First-principles data

trigonal MnPd2O6 (space group #162), 2D slab, 1 monolayer | HSE12 | calculated energy gap: 3.83 eV
trigonal RuRhCoAl3 (11-20) (space group #156), t_film = 6.2 Å | DFT-HSE06 | calculated energy gap: 0.00 eV
hexagonal Be2Ru (10-10) (space group #194), t_film = 11.2 Å | DFT-PBEsol | calculated energy gap: 0.00 eV [experiment: bulk Be2Ru (phase not stated): band gap = 0 eV (a metal, no gap)]
SrFeB (space group P4/nmm), (100) surface, 5.5 Å film | HSEsol | calculated energy gap: 0.00 eV
monoclinic Pt5Ni4 (0 0 1) (space group #12), t_film = 7.6 Å | DFT-r2SCAN | calculated energy gap: 0.00 eV
trigonal Pb2SnSTe2 (11-20) (space group #156), t_film = 6.6 Å | HISS | calculated energy gap: 1.04 eV
TaPt2Si3, (010) surface slab, about 9 Å thick, orientation given in the ordered crystal's axes, with hafnium in place of the outermost tantalum | DFT-HSE06 | calculated energy gap: 0.00 eV
monoclinic AgBO2 (0 0 1) (space group #15), t_film = 9.5 Å | DFT-HSE06 | calculated energy gap: 3.56 eV
tetragonal TaRh2Zn (1 0 0) (space group #139), t_film = 10.2 Å | r2SCAN+SOC | calculated energy gap: 0.00 eV
trigonal LaScPt2Ge2 (10-10) (space group #164), t_film = 3.8 Å | DFT-r2SCAN | calculated energy gap: 0.00 eV
monoclinic Mg2Zn2Se3Te (0 1 0) (space group #8), t_film = 6.3 Å | DFT (LDA) | calculated energy gap: 2.09 eV
tetragonal Rh2MoO6 (space group #136) | HISS (remark: doubtful) | calculated energy gap: 1.38 eV
orthorhombic AgHgSI (space group #51) | PBEsol+D3(BJ) | calculated energy gap: 1.11 eV
tetragonal Nb4CrN5 (0 0 1) (space group #87), t_film = 4.3 Å | DFT-HSE06 | calculated energy gap: 0.00 eV
orthorhombic Ta2Ti3C5 (0 1 0) (space group #71), t_film = 6.5 Å | DFT-HSE06 | calculated energy gap: 0.00 eV
orthorhombic Hf4RhPd (1 0 0) (space group #65), t_film = 9.2 Å | HISS | calculated energy gap: 0.00 eV
Cd2SnGeAs4 (space group I-42m), (100) surface, 11.8 Å film | DFT-HSE06 | calculated energy gap: 0.83 eV
AgAu3Cd2O8 (space group P-1) | DFT-HSE06 | calculated energy gap: 2.28 eV
TiNi5, (010) film, about 10 Å thick, with Cu for the outermost Ni | BEEF-vdW | calculated energy gap: 0.00 eV
tetragonal Sr2Fe2OSe2F2 (1 0 0) (space group #139), t_film = 4.0 Å | PBEsol+DMFT | calculated energy gap: 1.69 eV
monoclinic Ir5Au (space group #10) | TPSS | calculated energy gap: 0.00 eV
hexagonal LaPdIn (10-10) (space group #189), t_film = 6.6 Å | DFT-HSE06 | calculated energy gap: 0.00 eV
tetragonal Cs4RhO4 (1 0 0) (space group #87), t_film = 17.2 Å | DFT-r2SCAN (remark: not the ground state) | calculated energy gap: 0.94 eV
Na2PdH6 (space group Fm-3m) | DFT-HSE06 | calculated energy gap: 3.92 eV
Li3TaO4 (space group Pmn21) | DD-PBE0 | calculated energy gap: 8.29 eV [experiment: Li3TaO4 (alloy, Fm-3m): band gap = 4.65 eV]
TiGe, (001) film, about 9 Å thick, with Hf for the outermost Ti | DFT-PBEsol | calculated energy gap: 0.00 eV
tetragonal ordered Hf1.5Zr0.5Rh (1 1 0) (space group #123), t_film = 9.2 Å | DFT-HSE06 | calculated energy gap: 0.00 eV
monoclinic Zn2AlIn2MnS8 (space group #12) | DFT-HSE06 | calculated energy gap: 0.00 eV
WMoSSe3 (space group Pmc21), sheet, 3 layers | HSE12+SOC | calculated energy gap: 1.46 eV
ZrGa2Al (space group I-4m2), (100) surface, 7.7 Å film | DFT-HSE06 | calculated energy gap: 0.00 eV
monoclinic FrAg2CuS2 (space group #12) | DSH | calculated energy gap: 3.75 eV
orthorhombic Cd6Se4TeS (space group #21) | M06-SX | calculated energy gap: 1.52 eV